Simulation summary

compound, symmetry, system, functional, remark, result, observed
monoclinic Ba₂N₂F, "C2/c, no. 15", biaxially strained by -2% in the (001) plane, rev-vdW-DF2, -, density of states within about 0.2 eV of the Fermi level 0.343 states/eV per atom, -
rhombohedral Ni₂Ru₃, "R3̄m, no. 166", -, DFT (PBEsol), -, formation energy 0.2 eV/atom, -
SrAu2Zn2, I4/mmm, -, DFT (r2SCAN), -, "density of states within about 0.2 eV of the Fermi level 0.401 states/eV per atom; Drude plasma energy (mean over directions) 5.938 eV; Drude plasma energy (in the basal plane) 6.344 eV; resistivity times mean free path, ρλ (mean over directions) 12.79 10⁻¹⁶ Ω m²; resistivity times mean free path, ρλ (in the basal plane) 10.90 10⁻¹⁶ Ω m²; resistivity times mean free path, ρλ (along c) 19.56 10⁻¹⁶ Ω m²", -
SrCa2O3, P-3m1, at 3 GPa, DFT (PBEsol), without LO-TO splitting, highest zone-center phonon 506 cm-1, -
tetragonal CdSnSe₂, "P4/mmm, no. 123", -, DFT (r2SCAN), without LO-TO splitting, highest zone-center phonon 123 cm-1, -
1T-titanium disulfide, -, "[112̄0] axis strained by +2%, remaining dimensions unchanged", r²SCAN+D3(BJ), without LO-TO splitting, highest zone-center phonon 370 cm-1, -
A15 vanadium-gallium, -, -, hybrid DFT (HSE06), -, lowest optical phonon at the zone centre (negative if imaginary) -152.3 cm⁻¹, -
SnRuGe, F-43m, -, DFT (r2SCAN), -, "density of states within about 0.2 eV of the Fermi level 0.777 states/eV per atom; mean Fermi velocity 4.916 10⁵ m/s; Drude plasma energy (mean over directions) 5.526 eV; resistivity times mean free path, ρλ (mean over directions) 9.104 10⁻¹⁶ Ω m²", -
Ba6MoWO12, R-3, -, PBEsol+U, -, volume 18 Å³/atom, -
tetragonal gadolinium vanadate, "P4/nbm, no. 125", [110] axis strained uniaxially by -2%, DFT (PBEsol), -, volume 12 Å³/atom, unstrained GdVO4 (I41/amd): volume 13.63 Å³/atom (diffraction)
orthorhombic Be₄S₃O, "Amm2, no. 38", -, hybrid DFT (HSE06), -, volume 13 Å³/atom, -
triclinic calcium pyroantimonate, "P1̄, no. 2", -, DFT (r2SCAN), without LO-TO splitting, highest zone-center phonon 794 cm-1, -
CsTlCu2BrCl3, P1, -, DFT (PBEsol), -, computed band gap 2.6 eV, -
hexagonal ScCu₂, "P6/mmm, no. 191", constrained to the ScZn₂ lattice, DFT (PBEsol), -, "density of states within about 0.2 eV of the Fermi level 0.749 states/eV per atom; mean Fermi velocity 4.219 10⁵ m/s; Drude plasma energy (mean over directions) 5.292 eV; Drude plasma energy (in the basal plane) 5.768 eV; Drude plasma energy (along c) 4.179 eV; resistivity times mean free path, ρλ (mean over directions) 9.453 10⁻¹⁶ Ω m²", -
HfSeTe, P-3m1, -, GW (G0W0 from PBE), -, computed band gap 0.0 eV, -
rhombohedral silica, "R32, no. 155", at a pressure of 5 GPa, hybrid DFT (HSE06), -, change in volume -7.948 %, -